DFT results

BaLaSbO (P4/nmm) was studied in r2SCAN+rVV10, where its cell volume per atom equals 28.7 Å³/atom.

LaLu₂Pt₂ (Pnma) was studied in PBEsol, where its cell volume per atom equals 24.7 Å³/atom.

Within PBE, BeCO₃ (Pma2) is found to have a cell volume per atom of 10.6 Å³/atom.

Sr₂LaCu₆ (P6/mmm) was studied in r²SCAN, where its cell volume per atom equals 21.6 Å³/atom.

SrPb₂I₆ (P-31m) was studied in r2SCAN+rVV10, where its cell volume per atom equals 43.4 Å³/atom.

BeCrCl₄ (I4/mcm) was studied in r2SCAN+U+rVV10, where its cell volume per atom equals 26.9 Å³/atom.

Within r2SCAN+rVV10, Ag₂BiTeI₃ (Pm) is found to have a cell volume per atom of 34.8 Å³/atom.

Within PBE, NiAlP (Pnma) is found to have a cell volume per atom of 13.3 Å³/atom.

Within r2SCAN+rVV10, NaNbSe₂ (P6₃/mmc) is found to have a cell volume per atom of 20.1 Å³/atom. When it is measured, the volume is 20.10 Å³/atom (diffraction).

YTh₃As₄ (Pm-3m) was studied in r²SCAN, where its cell volume per atom equals 26.6 Å³/atom.

Within r²SCAN, TbFeO3 (R3c) is found to have a cell volume per atom of 11.6 Å³/atom. When TbFeO3 (Pnma) is measured, the volume is 11.39 Å³/atom (diffraction).

Within PBEsol, Cs6HgBiF2 (Fm-3m) is found to have a cell volume per atom of 40.3 Å³/atom.

ScInTe₃ (Fddd) was studied in r²SCAN, where its cell volume per atom equals 32.4 Å³/atom.

Within r²SCAN, LiTaMoO₆ (R3) is found to have a cell volume per atom of 11.6 Å³/atom.

Within r2SCAN+U, Mg2HfO4 (Imma) is found to have a cell volume per atom of 11.7 Å³/atom.

Within r²SCAN, Ca2Ge2ICl5 (P3m1) is found to have a cell volume per atom of 30.5 Å³/atom.

KBa₂GaSe₄ (I-42m) was studied in r2SCAN+rVV10, where its cell volume per atom equals 29.4 Å³/atom.

Within r²SCAN, NdHo₃S₆ (P2₁/m) is found to have a cell volume per atom of 23.4 Å³/atom.

UPS (Pmma) was studied in r²SCAN, where its cell volume per atom equals 20.3 Å³/atom. In experiments on UPS (P4/nmm), the volume is 19.34 Å³/atom (diffraction).

L21 Ru₂FeSn was studied in r2SCAN+rVV10, where its cell volume per atom equals 14.6 Å³/atom. As measured, it has a volume of 14.91 Å³/atom (diffraction).

Within r²SCAN, Y2RuGa3 (Cmcm) is found to have a cell volume per atom of 18.6 Å³/atom.

Ba₃Al₂O₅Cl₂ (I4/mmm) was studied in r²SCAN, where its cell volume per atom equals 16.5 Å³/atom.

Within PBEsol, TmPt4Hg (F-43m) is found to have a cell volume per atom of 17.5 Å³/atom.

BiSe (Pnnm) was studied in r2SCAN+rVV10, where its cell volume per atom equals 30.2 Å³/atom. As measured, BiSe (Fm-3m) has a volume of 26.87 Å³/atom (diffraction).

Within r²SCAN, CuCd₂AlTe₄ (I-4) is found to have a cell volume per atom of 31.0 Å³/atom.

Within r²SCAN, Co₃Ni₂Pt (P-62m) is found to have a cell volume per atom of 11.5 Å³/atom.

Rb₂Ba(O₂)₂ (I-42d) was studied in r²SCAN, where its cell volume per atom equals 20.5 Å³/atom.

Within r²SCAN, NbMn₂Fe₄Ga₆ (Immm) is found to have a cell volume per atom of 13.8 Å³/atom.

Within r²SCAN, HoPt4 (I4/m) is found to have a cell volume per atom of 17.0 Å³/atom.

Within PBE, GdCuZn (Pnma) is found to have a cell volume per atom of 19.4 Å³/atom.

Within PBE, K₄CaTe₃ (I4/mcm) is found to have a cell volume per atom of 36.5 Å³/atom.

FeNi₅ (P6₃22) was studied in r²SCAN, where its cell volume per atom equals 10.7 Å³/atom.